DFT results

[vdW-DF3-opt1] Mg2AsN3 (space group Cmc21): volume per atom = 12.2 Å3/atom
[GGA-PBEsol] intermetallic OsGa3 (space group P4_2/mnm), -1.2% biaxial strain parallel to (001): volume per atom = 17.5 Å3/atom
[PET-OMat-S (machine-learned potential)] CdSiPBi (space group I2_12_12_1): volume per atom = 27.6 Å3/atom
[HSE03] perovskite Ti3AlC, +2.4% biaxial strain parallel to (001): volume per atom = 14.8 Å3/atom
[MACE-MPA-0 (machine-learned potential)] In5P3As2 (space group Cm), at 2 GPa: volume per atom = 26.9 Å3/atom
[GGA-PBEsol] YAsO3 (space group R3m): volume per atom = 17.1 Å3/atom
[HSE06 hybrid DFT] intermetallic Nb2Pd (space group P4/nmm), at 2 GPa: volume per atom = 16.7 Å3/atom
[MACE-MPA-0 (machine-learned potential)] cesium iodide (CsI3) (space group R-3m): volume per atom = 51.7 Å3/atom [lab value: CsI3 (Pnma): volume = 47.45 Å³/atom (diffraction)]
[r2SCAN meta-GGA] La2Ba2S3OCl2 (space group Pm): volume per atom = 33.4 Å3/atom
[r2SCAN+D3(BJ)-ATM] Hg2Zn3S2Te3 (space group Imm2): volume per atom = 26.9 Å3/atom
[GGA-PBEsol] intermetallic InSc2Hf (space group P4/mmm): volume per atom = 22.0 Å3/atom
[SevenNet-0 (machine-learned potential)] lanthanum yttrium vanadium oxide (LaYV2O8) (space group I-4), -1% biaxial strain parallel to (100): volume per atom = 12.9 Å3/atom
[GGA-PBEsol] intermetallic Fe2InPb (space group Imm2): volume per atom = 18.0 Å3/atom
[rigid-ion Morse (force field)] anatase-type ZrO2 (space group I4_1/amd), at 4 GPa: volume per atom = 14.0 Å3/atom [lab value: ZrO2 (P21/c) at ambient pressure: volume = 11.70 Å³/atom (diffraction)]
[r2SCAN meta-GGA] MgAu2Se4 (space group I41/a): volume per atom = 22.3 Å3/atom
[GGA-PBEsol] tantalum oxide (TaO) (space group R-3m): volume per atom = 10.8 Å3/atom [lab value: TaO (Fm-3m): volume = 10.81 Å³/atom (diffraction)]
[GGA-PBEsol] Sn2Ge5Si (space group P3m1), -1.5% [0001] uniaxial strain: volume per atom = 25.1 Å3/atom
[HSE03+SOC] niobium zirconium nitride (NbZr5N6) (space group P4/mmm): volume per atom = 11.7 Å3/atom
[HSE06 hybrid DFT] In4PAsSb2 (space group Cm): volume per atom = 31.0 Å3/atom
[PET-MAD-S 1.6 (machine-learned potential)] In3PAs2 (space group I-4m2): volume per atom = 27.5 Å3/atom
[r2SCAN0] Sr2HgP2 (space group I4/mmm): volume per atom = 31.1 Å3/atom
[GGA-PBEsol] magnesium zirconium titanium oxide (Mg2Zr3TiO10) (space group Cm): volume per atom = 12.9 Å3/atom
[PET-OMAD-S (machine-learned potential)] tin germanide (SnGe3) (space group R3m): volume per atom = 25.7 Å3/atom
[GFN1-xTB (tight binding)] omega-phase Ti, +2.4% [1-100] uniaxial strain: volume per atom = 18.4 Å3/atom [lab value: unstrained Ti (P63/mmc): volume = 17.66 Å³/atom (diffraction)]